{"compound": "rhombohedral WS2", "method": "HSE06@PBE", "theoretical band gap [eV]": 1.37, "observed": "optical gap 2.07 eV (3R)"}
{"compound": "Sr2Li2CTe", "space_group": "Pmn21, No. 31", "method": "DFT (PBEsol)", "theoretical band gap [eV]": 0.59}
{"compound": "Ga6Se3Te2S", "system": "sheet", "method": "PW91", "theoretical band gap [eV]": 2.12}
{"compound": "PbSn2Si", "space_group": "R3m, No. 160", "system": "(11-20)-oriented surface, 4.5 Å thick", "method": "PBE+SOC", "theoretical band gap [eV]": 0.00}
{"compound": "FeAl", "space_group": "Pm-3m", "system": "(110) surface, 4.1 Å film", "method": "DFT (PBEsol)", "theoretical band gap [eV]": 0.00, "observed": "bulk FeAl (Pm-3m): band gap 0 eV (metallic, no gap)"}
{"compound": "ordered MgAl0.5In0.5PO5", "space_group": "P21, No. 4", "method": "HSE06@PBE", "theoretical band gap [eV]": 5.69}
{"compound": "HfO2", "system": "slab model of the (100) surface, thickness ≈ 8 Å, Se substituted for the outermost O", "method": "HSE06@PBE", "theoretical band gap [eV]": 1.68}
{"compound": "In2YN3", "space_group": "Immm, No. 71", "method": "DFT (PBEsol)", "theoretical band gap [eV]": 0.28}
{"compound": "NbO2", "space_group": "Fddd, No. 70", "method": "DFT-LDA", "theoretical band gap [eV]": 0.00, "observed": "NbO2 (I41/a): band gap 0.88 eV"}
{"compound": "MoNbAs2", "space_group": "Imm2, No. 44", "system": "(1 0 0)-oriented surface, 5.0 Å thick", "method": "DFT-LDA", "theoretical band gap [eV]": 0.00}
{"compound": "chalcopyrite SnBeAs2", "space_group": "I-42d, No. 122", "system": "(1 1 0)-oriented surface, 11.9 Å thick", "method": "r2SCAN meta-GGA", "theoretical band gap [eV]": 0.60}
{"compound": "HfZn2GeO6", "space_group": "R3, No. 146", "method": "WC", "theoretical band gap [eV]": 2.99}
{"compound": "GaInNSb", "space_group": "R3m, No. 160", "system": "(11-20)-oriented surface, 3.9 Å thick", "method": "DFT (PBEsol)", "theoretical band gap [eV]": 1.45}
{"compound": "Ga2Zr3", "space_group": "P4/mbm, No. 127", "system": "(1 0 0)-oriented surface, 10.9 Å thick", "method": "DFT-LDA", "theoretical band gap [eV]": 0.00}
{"compound": "KNaIn2Te4", "space_group": "I422", "method": "DFT (PBEsol)", "theoretical band gap [eV]": 0.74}
{"compound": "Pd2GeSi", "space_group": "Pmma", "method": "DFT (PBEsol)", "theoretical band gap [eV]": 0.00}
{"compound": "ordered NiSe0.5Te0.5", "space_group": "P4mm, No. 99", "system": "free-standing 2D crystal, layer count 3", "method": "PBE+D3(BJ)", "theoretical band gap [eV]": 0.00}
{"compound": "TaMo2", "space_group": "Fmmm", "system": "(110) surface, 5.3 Å film", "method": "AM05", "theoretical band gap [eV]": 0.00}
{"compound": "ordered In0.5Al0.5N", "space_group": "R3m, No. 160", "system": "(11-20)-oriented surface, 6.6 Å thick", "method": "HSE06@PBE", "theoretical band gap [eV]": 2.04, "observed": "In0.5Al0.5N (alloy, wurtzite, P63mc): optical gap 2.56 eV (film, sputtered on sapphire, degenerate n-type 10^20-10^21 cm-3, Burstein-Moss shifted)"}
{"compound": "Al4YN5", "space_group": "C2/m, No. 12", "system": "(1 0 0)-oriented surface, 13.0 Å thick", "method": "DFT (PBEsol)", "theoretical band gap [eV]": 0.16}
{"compound": "Cs2TeCl6", "space_group": "Fm-3m, No. 225", "system": "(1 1 1)-oriented surface, 5.8 Å thick", "method": "HSE06@PBE", "theoretical band gap [eV]": 3.38, "observed": "bulk Cs2TeCl6 (Fm-3m): optical gap 2.51 eV (powder, optical absorption edge)"}
{"compound": "ordered Ge0.75Si0.25", "space_group": "P3m1, No. 156", "system": "(11-20)-oriented surface, 9.9-Å-thick slab passivated with hydrogen", "method": "HSE06 hybrid DFT", "theoretical band gap [eV]": 1.80}
{"compound": "TaSiC2", "system": "(11-20) film, about 10 Å thick (on the ordered crystal's own axes)", "method": "revPBE", "theoretical band gap [eV]": 0.00}
{"compound": "Ta2O5", "space_group": "Cmmm, No. 65", "system": "(0 1 0)-oriented surface, 12.9 Å thick", "method": "PBE0@PBE", "theoretical band gap [eV]": 3.48, "observed": "bulk Ta2O5 (phase not stated): band gap 4.0 eV"}
{"compound": "Hg7Se2Te5", "space_group": "Cm, No. 8", "method": "SCAN", "theoretical band gap [eV]": 0.00}
{"compound": "CdHgBe2S4", "space_group": "P3m1", "system": "(11-20) surface, 9.3 Å film", "method": "PBE0@PBE", "theoretical band gap [eV]": 3.27}
{"compound": "cubic Ca2Si", "method": "PBE0", "theoretical band gap [eV]": 1.71, "observed": "Ca2Si (Pnma): band gap 0.9 eV (298 K)"}
{"compound": "ordered In0.2Ga0.8As", "space_group": "R3m, No. 160", "system": "(11-20)-oriented surface, 4.1 Å thick", "method": "DFT (PBE)", "theoretical band gap [eV]": 1.51, "observed": "In0.2Ga0.8As (alloy, F-43m): band gap 1.13 eV (film, 300 K, direct, epitaxial single crystal on (100) GaAs, n = 1e17 to 1e18 cm-3, electroreflectance)"}
{"compound": "In3GaSb4", "space_group": "Amm2", "method": "WC", "theoretical band gap [eV]": 0.00}
{"compound": "ordered Mg0.25Zn0.75O", "space_group": "P3m1, No. 156", "system": "(11-20)-oriented surface, 4.8 Å thick", "method": "HSE06@PBE", "theoretical band gap [eV]": 3.70, "observed": "Mg0.25Zn0.75O (alloy, P63mc): band gap 3.83 eV (film, optical absorption)"}
{"compound": "Mg3Pb2SnSe6", "space_group": "C2/m, No. 12", "system": "(0 1 0)-oriented surface, 18.5 Å thick", "method": "PBE0@PBE", "theoretical band gap [eV]": 1.49}
{"compound": "fcc Cu", "system": "(1 1 1)-oriented surface, 22.7 Å thick", "method": "DFT (PBE)", "theoretical band gap [eV]": 0.00, "observed": "bulk Cu (Fm-3m): band gap 0 eV (a metal, no gap)"}